Computed values

[hybrid DFT (HSE06)] Fe2CoIr6 (P-31m, trigonal): average DOS within approximately ±0.2 eV of the Fermi level = 0.520 states/eV per atom, spin polarisation near the Fermi level = -1.36 %, maximum local spin moment = 3.550 μ_B
[rev-vdW-DF2] SrPt3P (I4mm), on the lattice of CaPt3P: average DOS within approximately ±0.2 eV of the Fermi level = 0.601 states/eV per atom
[r²SCAN+SOC] Hf4AlPC2 (P-6m2, hexagonal), at the lattice parameters of Hf4InPC2: average DOS within approximately ±0.2 eV of the Fermi level = 0.371 states/eV per atom
[hybrid DFT (HSE06)] Au2InSn3 (P-4m2, tetragonal): average DOS within approximately ±0.2 eV of the Fermi level = 0.327 states/eV per atom
[HSE12] BaNi2Si (Pmmn, orthorhombic): average DOS within approximately ±0.2 eV of the Fermi level = 0.263 states/eV per atom
[DFT (r2SCAN)] TiCr2 (Fd-3m), +1.5% biaxial strain in the (001) plane: average DOS within approximately ±0.2 eV of the Fermi level = 0.490 states/eV per atom, E_strain = 5.143 meV/atom, half-trace of the in-plane stress tensor (compression negative) = 4.039 GPa
[DFT (r2SCAN)] Hf3Pd2Zn (P4mm): average DOS within approximately ±0.2 eV of the Fermi level = 0.764 states/eV per atom, direction-averaged Drude plasma frequency = 3.177 eV, bare in-plane plasma frequency ωp,ab = 3.568 eV, ωp ∥ c = 2.195 eV, ⟨ρλ⟩ (orientational average) = 15.89 10⁻¹⁶ Ω m², ρλ perpendicular to the c-axis = 13.30 10⁻¹⁶ Ω m²
[MN15-L] Ca2O2Cl3 (C2/m, monoclinic), -3% strain applied along the [100] axis: average DOS within approximately ±0.2 eV of the Fermi level = 0.584 states/eV per atom
[OFR2] Pd2NiGa (P4/mmm, tetragonal): average DOS within approximately ±0.2 eV of the Fermi level = 0.743 states/eV per atom, mean carrier speed at the Fermi energy = 3.018 10⁵ m/s, spin polarisation near the Fermi level = -50.09 %, maximum local spin moment = 0.525 μ_B
[DFT (LDA)] LaCuAl3 (I4mm, tetragonal): average DOS within approximately ±0.2 eV of the Fermi level = 0.271 states/eV per atom
[DFT (LDA)] Zr6GaSi (Pm-3, cubic), at the lattice parameters of Nb6GaSi: average DOS within approximately ±0.2 eV of the Fermi level = 1.184 states/eV per atom
[r²SCAN+SOC] FeRhCoSi (F-43m, cubic): average DOS within approximately ±0.2 eV of the Fermi level = 0.658 states/eV per atom, maximum local spin moment = 3.214 μ_B, maximum absolute site-resolved orbital moment m_orb = 0.058 μ_B
[DFT-PBEsol] LaAuZn (P-6m2): average DOS within approximately ±0.2 eV of the Fermi level = 0.677 states/eV per atom, mean carrier speed at the Fermi energy = 4.504 10⁵ m/s
[r²SCAN+D3(BJ)] Ga3BN2P2 (P3m1, trigonal): average DOS within approximately ±0.2 eV of the Fermi level = 0.046 states/eV per atom
[DFT (LDA)] Mg2Sc6O (Fm-3m, cubic): average DOS within approximately ±0.2 eV of the Fermi level = 1.065 states/eV per atom, shear modulus (VRH average) = 45.29 GPa, Hill Young's modulus EH = 112.1 GPa, elastic constant C11 = 110.7 GPa, elastic constant C12 = 51.46 GPa, elastic constant C44 = 60.20 GPa
[DFT (r2SCAN)] IrPd2Zn (I4/mmm, tetragonal): average DOS within approximately ±0.2 eV of the Fermi level = 1.111 states/eV per atom, mean carrier speed at the Fermi energy = 2.232 10⁵ m/s, direction-averaged Drude plasma frequency = 3.939 eV, bare in-plane plasma frequency ωp,ab = 4.424 eV, ωp ∥ c = 2.720 eV, ⟨ρλ⟩ (orientational average) = 9.816 10⁻¹⁶ Ω m²
[optPBE-vdW] MgCu4Zn2Ga (P4/mmm, tetragonal): average DOS within approximately ±0.2 eV of the Fermi level = 0.229 states/eV per atom
[PBEsol+SOC] TaMoIr2 (I-4m2, tetragonal), at the lattice parameters of TaFeIr2: average DOS within approximately ±0.2 eV of the Fermi level = 0.811 states/eV per atom
[DFT (LDA)] Sr2Cr3As2O2 (I-4m2), -2% biaxial strain in the (001) plane: average DOS within approximately ±0.2 eV of the Fermi level = 0.608 states/eV per atom, spin polarisation near the Fermi level = 44.20 %, maximum local spin moment = 3.074 μ_B [expt.: unstrained Sr2Cr3As2O2 (I4/mmm): ordered moment 2.68 μB (for Cr, neutron powder diffraction)]
[AM05] TiHfWC3 (Imm2, orthorhombic): average DOS within approximately ±0.2 eV of the Fermi level = 0.297 states/eV per atom
[MS-B86bl] TaNi5 (Cmmm, orthorhombic): average DOS within approximately ±0.2 eV of the Fermi level = 0.869 states/eV per atom
[HSE03] CaPdGa2Ge (I4mm): average DOS within approximately ±0.2 eV of the Fermi level = 0.210 states/eV per atom, shear modulus (VRH average) = 36.57 GPa, Hill Young's modulus EH = 95.05 GPa, elastic constant C11 = 116.1 GPa, elastic constant C12 = 50.27 GPa, elastic constant C13 = 58.59 GPa
[HISS] Nb3B4 (Immm), +1.5% shear strain between [010] and [001]: average DOS within approximately ±0.2 eV of the Fermi level = 0.236 states/eV per atom, E_strain = 1.915 meV/atom, shear stress τ = 4.028 GPa
[optB86b-vdW] BaSr2InO (P4/mmm, tetragonal): average DOS within approximately ±0.2 eV of the Fermi level = 0.805 states/eV per atom